Computed values

Compound & Space group & Case & measured & Functional & Theoretical smallest direct gap [eV] \\
\hline
Al3P2As & P3m1 & +1.5% uniaxial strain along [1-100], other dimensions held & - & PBE0@PBE & 3.080 \\
HfSnSe4 & P-3m1, trigonal & 3 GPa & - & hybrid DFT (HSE06) & 1.560 \\
ordered WS0.25Se1.75 & Cm, monoclinic & - & - & GFN1-xTB (tight binding) & 1.567 \\
HfZr2TiO8 & C222, orthorhombic & -3% axial strain in the [100] direction & - & DFT (PBEsol) & 3.115 \\
CdZn4SSe4 & R3m & +1.5% uniaxial strain along [0001] & - & revPBE+D3(BJ) & 0.765 \\
AgAuO & Cmme & - & - & DFT (PBEsol) & 0.549 \\
BaCu2S2 & I4/mmm, tetragonal & +2% axial strain in the [100] direction & unstrained BaCu2S2 (α, Pnma): band gap = 2.3 eV & RPBE & 0.642 \\
ScAlB2N4 & Pm, monoclinic & - & - & GW (G0W0 from PBE) & 3.744 \\
strontium hafnate & Cmcm, orthorhombic & uniaxial [100] strain of +1%, laterally clamped & SrHfO3 (Pnma): band gap = 6.1 eV (film, spectroscopic ellipsometry) & HSE06@PBE & 5.739 \\
ZrNCl & - & sheet & - & HSE06@PBE & 3.399 \\
alpha-quartz SiO2 & P3221 & - & SiO2 (P42/mnm): optical gap = 8.75 eV (single crystal, 290 K, optical absorption threshold) & HSE06@PBE & 7.833 \\
hawleyite (cadmium sulfide) & - & +1% axial strain in the [001] direction & unstrained CdS (zincblende, F-43m): band gap = 2.4 eV (300 K, direct) & DFT (r2SCAN) & 1.498 \\
TaNbO5 & P2/m & at 20 GPa & - & DFT (PBE) & 2.946 \\
CdInAlSe4 & - & isolated sheet & - & HSE06@PBE & 1.241 \\
MgZn6O7 & C2/m, monoclinic & +2.4% axial strain in the [010] direction & - & DFT (PBEsol) & 1.202 \\
germanium telluride & Pnma, orthorhombic & - & - & rVV10 & 0.723 \\
Bi3SbSTe5 & P1 & - & - & r²SCAN+D3(BJ) & 0.478 \\
pyrite-type tin dioxide & Pa-3, cubic & 2 GPa & SnO2 (rutile, P42/mnm) at ambient pressure: band gap = 3.6 eV (direct, low temperature) & HSE06@PBE & 2.318 \\
bismuth telluride & R-3m, rhombohedral & under biaxial strain of +2% in the (0001) plane, other dimensions fixed & unstrained Bi2Te3 (R-3m): smallest direct gap = 0.18 eV & PBE+D3 & 0.208 \\
Li8GeO6 & P6_3cm, hexagonal & +1% axial strain in the [1-100] direction & - & WC & 3.612 \\
Al5P2As3 & Imm2 & on the lattice of Ga5P2As3 & - & r²SCAN+D3(BJ) & 1.791 \\
Hg3ZnS3Se & Pm, monoclinic & - & - & PBE0 & 1.598 \\
Sr2Pb2O3S & Fmm2, orthorhombic & -1.6% equibiaxial strain in (001) & - & rev-vdW-DF2 & 0.922 \\
MgI2O6 & P2_1, monoclinic & [010], [001] shear strain component = +6.75% & - & HSE06@PBE & 4.835 \\
ordered Sn0.5Ge0.5S & Pmn2_1, orthorhombic & [001], [100] shear strain component = +1.8% & - & PBEsol0 & 2.197 \\
GaAlAs2 & Cm & -0.75% uniaxial strain along [100] & - & HSE06@PBE & 1.797 \\
Cs2Al2SO3 & R-3m, rhombohedral & - & - & DFT (PBE) & 3.503 \\
ordered HfS1.75Se0.25 & R3m, rhombohedral & - & - & hybrid DFT (HSE06) & 1.120 \\
ilmenite-type calcium stannate & - & - & - & HSE06@PBE & 4.994 \\
ordered Ge0.5Si2.5N4 & Pm, monoclinic & +1% axial strain in the [010] direction & - & DFT (r2SCAN) & 4.756 \\
GeSnO3 & Pm-3m, cubic & lattice fixed to that of GeTiO3 & - & PBE0 & 4.187 \\
AuAlAsI & R3m & +0.8% biaxial strain in the (0001) plane & - & HSE06@PBE & 1.651 \\